According to r2SCAN meta-GGA, AgInS2 (P3m1) has a volume of 21.7 Å³/atom. As measured, AgInS2 (R-3m) has a volume of 19.76 Å³/atom (diffraction). At the r2SCAN+rVV10 level, SnGaAg$_{3}$O$_{5}$ (P31m, no. 157) shows a volume of 13.3 Å³/atom. According to r2SCAN meta-GGA, Al$_{4}$BC (P3m1, no. 156) has a volume of 13.6 Å³/atom. According to r2SCAN meta-GGA, HfZnN (P3, no. 143) has a volume of 13.1 Å³/atom. At the r2SCAN meta-GGA level, Pb2Ni2O7 (Fd-3m) shows a volume of 11.0 Å³/atom. At the r2SCAN+rVV10 level, TiP$_{3}$N$_{6}$ (P2$_{1}$, no. 4) shows a volume of 10.5 Å³/atom. According to r2SCAN meta-GGA, Zn$_{3}$Ba$_{2}$Se$_{5}$ (Cm, no. 8) has a volume of 27.0 Å³/atom. According to r2SCAN+rVV10, MoWO$_{5}$ (P$\bar{1}$, no. 2) has a volume of 11.6 Å³/atom.